Simulation summary

crystal, symmetry, case, experimental value, functional, remark, result
face-centered tetragonal indium, -, -, "band gap = 0 eV (a metal, no gap)", r2SCAN+rVV10, -, calculated bandgap energy 0.0 eV
In₃Al₃PAs₅, No. 156, -, -, LDA, -, c13 38.46 GPa; c33 132.5 GPa; c44 29.72 GPa; ν (Hill average) 0.287; Vickers hardness H_V from an empirical formula 5.164 GPa; longitudinal sound speed in the polycrystalline material 4.931 km/s
Sr₂AuCrO₄, No. 123, -, -, revPBE, not the ground state; doubtful, DOS within ~0.2 eV of E_F 0.143 states/eV per atom; spin polarization P close to the Fermi level 63.92 %
Ba2CaWO6, I4/m, -, "band gap = 3.6 eV (powder, diffuse reflectance)", PBE, -, calculated min. direct gap 3.010 eV
ReO3-type tungsten trioxide, -, -2% uniaxial deformation along [110], -, MACE-MPA-0 (machine-learned potential), without LO-TO splitting, top zone-centre optical mode 609 1/cm
Zn2SnGeN4, Pc, -1% biaxial strain in the (010) plane, -, PBE, -, "harmonic mean of the directional hole effective masses 0.287 m_e; elastic strain energy 2.363 meV atom⁻¹; average in-plane normal stress (+ tensile, − compressive) -2.822 GPa"
Li₄MgCr₃O₈, No. 166, -, -, PBE+U, -, lattice parameter along the a axis 5.904 Å; unit-cell parameter c 14.43 Å
NaCd₁₃, No. 226, -, -, LDA, doubtful, DOS within ~0.4 eV of E_F 0.226 states/eV per atom
Li₂TaAsO₆, No. 146, -, -, CHGNet 0.3.0+D3(BJ) (machine-learned potential), -, c44 18.96 GPa; ν (Hill average) 0.316; longitudinal sound speed in the polycrystalline material 4.726 km/s; isotropic aggregate V_S 2.454 km/s; Debye temperature derived from elastic moduli 376.0 K
FeMn3PtNi3, P-4m2, -, -, r2SCAN, -, DOS within ~0.2 eV of E_F 0.542 states/eV per atom; spin polarization P close to the Fermi level -38.15 %; maximum local spin moment 3.570 μ_B
La₂LuAlO₆, No. 12, -3.6% uniaxial deformation along [010], -, PET-OMat-S (machine-learned potential), -, volume per atom 13 A^3/atom
MgCuW2O8, P2, -, -, PBEsol, -, volume per atom 11 A^3/atom
Pb3Sn2ZnS6, P4mm, at 0.5 GPa, -, HSEsol, -, calculated min. direct gap 0.535 eV
Cs₂TiWCl₆, No. 164, -, -, PBE, doubtful: the gap is so narrow that the bands may be crossed or inverted, calculated min. direct gap 0.079 eV
WTaSe2Te2, -, sheet, -, PBEsol, doubtful, work function 4.7 eV
Pb₂SnTiO₆, No. 25, -, -, LDA, -, calculated bandgap energy 2.4 eV
WMoS4, -, sheet, -, GFN1-xTB (tight binding), without LO-TO splitting, top zone-centre optical mode 433 1/cm
Janus SnSSe, No. 156, -, -, LDA, -, formation energy -0.4 eV per atom
hexagonal gallium nitride, -, -, "highest zone-centre phonon = 692 cm⁻¹ (300 K, inelastic x-ray scattering)", GFN1-xTB (tight binding), without LO-TO splitting, top zone-centre optical mode 461 1/cm
ordered Ta₀.₅Nb₀.₅C, No. 187, "under biaxial strain of +1.6% in the (0001) plane, other dimensions fixed", -, revPBE, -, "DOS within ~0.2 eV of E_F 0.453 states/eV per atom; ⟨v_F⟩ 6.031 10⁵ m/s; elastic strain energy 11.32 meV atom⁻¹; average in-plane normal stress (+ tensile, − compressive) 8.305 GPa"
Sn4SeTe7, Pm, on the lattice of W4SeTe7, -, PBE+D3(BJ), -, DOS within ~0.4 eV of E_F 0.418 states/eV per atom
Nb₃Ru₂Al₇, No. 69, under biaxial strain of -1% in the (100) plane, -, r2SCAN, -, maximum distance from Al to its first-shell neighbors 2.829 Å; strain perpendicular to the (100) plane 0.674 %
zinc-blende SiGe, F-43m, -, -, PBEsol, -, E − E(Pmna) 2.610 meV atom⁻¹
Sn2ZnCd3SSe5, P3m1, -, -, RPBE, -, volume per atom 32 A^3/atom